Computed values

Compound, Symmetry, Method, Remark, Result, measured
antiperovskite BiCa3N, Pm-3m, "r²SCAN, of the electrons alone, at long wavelengths", -, refractive index 3.110; birefringence 0.000, -
SmNb17O44, I-4, DFT (r2SCAN), -, volume 14 Å³/atom, -
antimony trichloride (SbCl3), P6_3/m, DFT (r2SCAN), -, formation energy -0.9 eV/atom, SbCl3 (Pnma): formation enthalpy -0.9906 eV/atom (298.15 K)
KSb3Te2, P-3m1, DFT (r2SCAN), -, theoretical least direct gap 0.44 eV, -
ScRh3B2, P6/mmm, r²SCAN+rVV10, -, "spin polarisation of the current, negative for the minority spin 0.0 %; root-mean-square Fermi velocity 4.62 10⁵ m/s; lowest plasma frequency of any direction 3.51 eV; resistivity times mean free path 16.7 10⁻¹⁶ Ω m²; resistivity times mean free path, along the best axis 10.6 10⁻¹⁶ Ω m²; resistivity times mean free path, along the worst axis 23.2 10⁻¹⁶ Ω m²", -
bismuth tungstate (Bi2WO6), Aea2, DFT (r2SCAN), -, formation energy -1.8 eV/atom, Bi2WO6 (Pca21): formation enthalpy -1441 kJ/mol (oxide-melt solution calorimetry)
Bi4PdSrNa2, P4/nmm, r²SCAN+rVV10, -, volume 28 Å³/atom, -
CaCdSe4C4N4, I-4, DFT (r2SCAN), without LO-TO splitting, highest zone-center phonon frequency 2165 cm-1, -